Within r2SCAN, Pb6S17Sb6 in P21212 (remark: without LO-TO splitting) is found to have a highest phonon wavenumber at q = 0 (without LO–TO splitting) of 454 cm^-1.
BrCl3Pb in P21/m was studied in r²SCAN+rVV10 (remark: without LO-TO splitting), where its highest phonon wavenumber at q = 0 (without LO–TO splitting) equals 316 cm^-1.
N3NbO2Ti2 in Cmc21 was studied in r2SCAN (remark: without LO-TO splitting), where its highest phonon wavenumber at q = 0 (without LO–TO splitting) equals 759 cm^-1.
Cs2I3K7O3 in P4/mmm was studied in r2SCAN (remark: without LO-TO splitting), where its highest phonon wavenumber at q = 0 (without LO–TO splitting) equals 309 cm^-1.
Within HSE06, La4(BH4)2(BO3)3(OH) in C2 (remark: without LO-TO splitting) is found to have a highest phonon wavenumber at q = 0 (without LO–TO splitting) of 3700 cm^-1.
Measurements on NdO4V (I41/amd) find a highest zone-centre phonon of 871.1 cm⁻¹ (Raman). Within r2SCAN, zircon-type NdO4V (remark: without LO-TO splitting) is found to have a highest phonon wavenumber at q = 0 (without LO–TO splitting) of 898 cm^-1.
Within r2SCAN, LiO8TbW2 in C2 (remark: without LO-TO splitting) is found to have a highest phonon wavenumber at q = 0 (without LO–TO splitting) of 926 cm^-1.
AgNaSe in P4/nmm was studied in r2SCAN (remark: without LO-TO splitting), where its highest phonon wavenumber at q = 0 (without LO–TO splitting) equals 171 cm^-1.
AlF6Ga2K in Fm-3m was studied in r2SCAN (remark: without LO-TO splitting), where its highest phonon wavenumber at q = 0 (without LO–TO splitting) equals 596 cm^-1.
CsSbO(OH)4 in I222 was studied in HSE06 (remark: without LO-TO splitting), where its highest phonon wavenumber at q = 0 (without LO–TO splitting) equals 3556 cm^-1.
RbLiHfSe3 in Cmcm was studied in r2SCAN (remark: without LO-TO splitting), where its highest phonon wavenumber at q = 0 (without LO–TO splitting) equals 455 cm^-1.
Within r2SCAN, Ca2O4Ti in Pbca (remark: without LO-TO splitting) is found to have a highest phonon wavenumber at q = 0 (without LO–TO splitting) of 813 cm^-1.
Rb4Ba5W7O28 in P-4 was studied in r2SCAN (remark: without LO-TO splitting), where its highest phonon wavenumber at q = 0 (without LO–TO splitting) equals 947 cm^-1.
Within r2SCAN, NaLi5Sb2 in R3m (remark: without LO-TO splitting) is found to have a highest phonon wavenumber at q = 0 (without LO–TO splitting) of 390 cm^-1.
Measurements on BiF5 (I4/m) find a highest zone-centre phonon of 618 cm⁻¹ (powder, 293 K, infrared spectroscopy). Within HSE06, BiF5 in I4/m (remark: without LO-TO splitting) is found to have a highest phonon wavenumber at q = 0 (without LO–TO splitting) of 621 cm^-1.
Ho2O7ScTa in Imma was studied in r2SCAN (remark: without LO-TO splitting), where its highest phonon wavenumber at q = 0 (without LO–TO splitting) equals 909 cm^-1.
Within r²SCAN+rVV10, BrNdO in P4/nmm (remark: without LO-TO splitting) is found to have a highest phonon wavenumber at q = 0 (without LO–TO splitting) of 480 cm^-1.
Within r²SCAN+rVV10, AlAsTe3Zn3 in R3m (remark: without LO-TO splitting) is found to have a highest phonon wavenumber at q = 0 (without LO–TO splitting) of 355 cm^-1.
AsCa2LiO in Ima2 was studied in r2SCAN (remark: without LO-TO splitting), where its highest phonon wavenumber at q = 0 (without LO–TO splitting) equals 462 cm^-1.
Ba4PtS3 in P4/mmm was studied in r2SCAN (remark: without LO-TO splitting), where its highest phonon wavenumber at q = 0 (without LO–TO splitting) equals 220 cm^-1.
Measurements on K2O9Si4 (P-1) find a highest zone-centre phonon of 1154 cm⁻¹ (powder, micro-Raman). Within r2SCAN, K2O9Si4 in P212121 (remark: without LO-TO splitting) is found to have a highest phonon wavenumber at q = 0 (without LO–TO splitting) of 1169 cm^-1.
Within r2SCAN, NbO(PO4) in P4/n (remark: without LO-TO splitting) is found to have a highest phonon wavenumber at q = 0 (without LO–TO splitting) of 1171 cm^-1.
HInO2 in Pmn21 was studied in r2SCAN (remark: without LO-TO splitting), where its highest phonon wavenumber at q = 0 (without LO–TO splitting) equals 2664 cm^-1.
Within HSE06, FeOCl-type ClOSc in Pmmn (remark: without LO-TO splitting) is found to have a highest phonon wavenumber at q = 0 (without LO–TO splitting) of 586 cm^-1.
Cl4ILi in P-1 was studied in r²SCAN+rVV10 (remark: without LO-TO splitting), where its highest phonon wavenumber at q = 0 (without LO–TO splitting) equals 359 cm^-1.
Within r2SCAN, PRhSe in P213 (remark: without LO-TO splitting) is found to have a highest phonon wavenumber at q = 0 (without LO–TO splitting) of 395 cm^-1.
As measured, HfS2 (P-3m1) has a highest zone-centre phonon of 336 cm⁻¹ (single crystal, Raman scattering). Within r²SCAN+rVV10, HfS2 in I41/amd (remark: without LO-TO splitting) is found to have a highest phonon wavenumber at q = 0 (without LO–TO splitting) of 345 cm^-1.
Within HSE06, BiO6Ti2Tl in R3m (remark: without LO-TO splitting) is found to have a highest phonon wavenumber at q = 0 (without LO–TO splitting) of 831 cm^-1.
Within r²SCAN+rVV10, B2BaMgO5 in C2 (remark: without LO-TO splitting) is found to have a highest phonon wavenumber at q = 0 (without LO–TO splitting) of 1378 cm^-1.
Br2Sn2Te in P-3m1 was studied in r²SCAN+rVV10 (remark: without LO-TO splitting), where its highest phonon wavenumber at q = 0 (without LO–TO splitting) equals 153 cm^-1.
Within r2SCAN, ilmenite-type AgO3Sb (remark: without LO-TO splitting) is found to have a highest phonon wavenumber at q = 0 (without LO–TO splitting) of 648 cm^-1.
Within r2SCAN, MoO8V2 in Pmn21 (remark: without LO-TO splitting) is found to have a highest phonon wavenumber at q = 0 (without LO–TO splitting) of 1022 cm^-1.